Benchmark for gamma-PtBi2

Band gap
- calculated, rev-vdW-DF2: 0.00 eV
- calculated, DFT (PBE): 0.00 eV
- calculated, DFT (PBEsol): 0.00 eV
- calculated, LAK: 0.00 eV
- calculated, r2SCAN+SOC: 0.00 eV
- calculated, optB86b-vdW: 0.00 eV
- calculated, r2SCAN meta-GGA: 0.00 eV
- calculated, r2SCAN+D4: 0.00 eV
- calculated, WC: 0.00 eV
- calculated, PW91: 0.00 eV
- calculated, DFT-LDA: 0.00 eV
- calculated, r2SCAN+D3(BJ): 0.00 eV
- calculated, rSCAN: 0.00 eV
- calculated, r2SCAN+rVV10: 0.00 eV
- lab: 0 eV (trigonal layered, metallic, no gap)

Lattice constant c
- calculated, DFT (PBEsol): 6.155 Å
- calculated, DFT (PBE): 6.312 Å
- calculated, r2SCAN+D3(BJ): 6.187 Å
- calculated, r2SCAN meta-GGA: 6.343 Å
- lab: 6.171 Å (trigonal layered, noncentrosymmetric P31m, single crystal, single-crystal X-ray diffraction)

Lattice constant a
- calculated, r2SCAN meta-GGA: 6.629 Å
- calculated, DFT (PBEsol): 6.568 Å
- calculated, DFT (PBE): 6.685 Å
- calculated, r2SCAN+D3(BJ): 6.595 Å
- lab: 6.571 Å (trigonal layered, single crystal)
- lab: 6.571 Å (trigonal layered, noncentrosymmetric P31m, single crystal, single-crystal X-ray diffraction)